{"compound": "ScHfP2", "space_group": "R-3m, #166", "method": "PET-OMAD-S (machine-learned potential)", "stiffness matrix element C44 [GPa]": 105.9, "isotropic Poisson ratio (VRH)": 0.266, "longitudinal acoustic velocity (polycrystalline average) [km/s]": 5.721, "transverse acoustic velocity v_T in polycrystalline form [km/s]": 3.230, "Debye temperature (elastic) [K]": 410.9}
{"compound": "SrHfO3", "space_group": "Imma", "method": "r2SCAN+D3(BJ)-ATM", "atomic volume [Å³/atom]": 14}
{"compound": "orthorhombic CuGeO3", "space_group": "Pmma", "method": "DFT (LDA)", "remark": "not the ground state", "theoretical VBM–CBM gap [eV]": 0.0, "observed": "optical gap 3.5 eV (roughly, at an unstated temperature, from the absorption edge)"}
{"compound": "Ba2Pt3", "space_group": "R-3m", "method": "DFT-PBEsol", "min. optical phonon freq. at Γ (imag. as negative) [cm^-1]": 44.20}
{"compound": "CuGeAs2", "space_group": "I-42d", "method": "DFT-PBEsol", "atomic volume [Å³/atom]": 21}
{"compound": "ReRh2", "space_group": "Cmcm", "method": "SevenNet-0 (machine-learned potential)", "atomic volume [Å³/atom]": 14}
{"compound": "Ba2SeH2", "space_group": "I4/mmm, #139", "method": "PET-OMat-S+D3(BJ) (machine-learned potential)", "stiffness matrix element C44 [GPa]": 13.33, "isotropic Poisson ratio (VRH)": 0.309, "longitudinal acoustic velocity (polycrystalline average) [km/s]": 3.407, "transverse acoustic velocity v_T in polycrystalline form [km/s]": 1.792, "Debye temperature (elastic) [K]": 207.2}
{"compound": "PtSiS3", "space_group": "C2/m, #12", "method": "r2SCAN+rVV10", "mean bond length between the Pt site and its 4 nearest neighbours [angstrom]": 2.322}
{"compound": "Sr6PtAg", "space_group": "Amm2", "method": "DFT-r2SCAN", "atomic volume [Å³/atom]": 41}
{"compound": "Ta3Al2Si4", "space_group": "C2, #5", "method": "DFT-PBEsol", "compression modulus [GPa]": 177}
{"compound": "LuAlBr6", "space_group": "C2, #5", "method": "r2SCAN+D3(BJ)", "atomic volume [Å³/atom]": 30}
{"compound": "Sc3AlC", "space_group": "Cmmm", "method": "DFT-HSE06", "theoretical VBM–CBM gap [eV]": 0.0}